Within GFN1-xTB (tight binding), B6N5As [#8] is found to have a computed band gap of 2.09 eV.
Within HSE06@PBE, ordered Sn0.625Ge0.375O [#44] (under biaxial strain of +2.25% in the (001) plane, other dimensions fixed) is found to have a computed band gap of 1.24 eV.
B2NP [P-6m2] was studied in DFT (LDA), where its computed band gap equals 0.33 eV.
Within rev-vdW-DF2, GeSb2Se4 [I-4m2] is found to have a computed band gap of 0.00 eV.
AlB5N6 [#189] (+3% strain along [1-100], no Poisson relaxation) was studied in DFT-r2SCAN, where its computed band gap equals 4.31 eV.
FeCuC2O6 [#148] (ε_biax = -0.75% in the (0001) plane) was studied in B3LYP, where its computed band gap equals 0.87 eV.
Bi4SSeTe4 [#12] was studied in DFT (LDA) (remark: doubtful: the gap is so narrow that the bands may be crossed or inverted), where its computed band gap equals 0.06 eV.
Within DFT-PBEsol, TiO2 [#180] is found to have a computed band gap of 3.39 eV. Measurements on TiO2 (TiO2(B)) find a band gap of 3.0 eV (n-type).
Within TPSS, CaLaAuSi3 [Amm2] is found to have a computed band gap of 0.00 eV.
CoP4 [#71] (6 GPa) was studied in DFT-PBEsol, where its computed band gap equals 0.00 eV.
SnCdO2 [#99] (with the lattice vectors of CaSnO2) was studied in rev-vdW-DF2, where its computed band gap equals 0.61 eV.
Within DFT-r2SCAN, Al5Co4NbTi2 [#6] (ε_biax = -2.25% in the (100) plane) is found to have a computed band gap of 0.00 eV.
RbPb2I5 [I4/mcm] (+2.25% biaxial strain in the (110) plane) was studied in DFT-HSE06, where its computed band gap equals 2.71 eV.
NaH [Fm-3m] (-2.25% biaxial strain in the (001) plane) was studied in PBE+D4, where its computed band gap equals 3.83 eV.
Within DFT-PBEsol, Li5NCl2 [#166] (-0.75% uniaxial strain parallel to [1-100]) is found to have a computed band gap of 1.96 eV.
rock-salt PbSe [#225] was studied in DFT-HSE06, where its computed band gap equals 0.66 eV. Experimentally, PbSe (Fm-3m) has a band gap of 0.27 eV (powder, diffuse reflectance).
Within DFT-PBEsol, Al3ScLa2O9 [#65] (3 GPa) is found to have a computed band gap of 2.26 eV.
InAgAuPd [#216] (ε_biax = -0.75% in the (111) plane) was studied in LDA (VWN), where its computed band gap equals 0.00 eV.
Within DFT-HSE06, cubic RbCdF3 [Pm-3m] is found to have a computed band gap of 5.23 eV.
Within HSE06@PBE, Zn7CdS8 [P3m1] is found to have a computed band gap of 2.97 eV.
Within MS2, MoW2Nb [#35] is found to have a computed band gap of 0.00 eV.
Fe3Zr2Ge [#194] (magnetic moments reversed on every other (0001) plane) was studied in DFT-PBEsol, where its computed band gap equals 0.00 eV.
CuAu-ordered GaAs0.5P0.5 was studied in GW (G0W0@LDA), where its computed band gap equals 1.64 eV. Experimentally, GaAs0.5P0.5 (alloy, F-43m) has a band gap of 2.0 eV (300 K).
hexagonal Na3Sb [#194] (0.5 GPa) was studied in HSE06@PBE, where its computed band gap equals 1.09 eV. Measurements on Na3Sb (hexagonal, Na3As type, P63/mmc) find a band gap of 1.1 eV (n-type).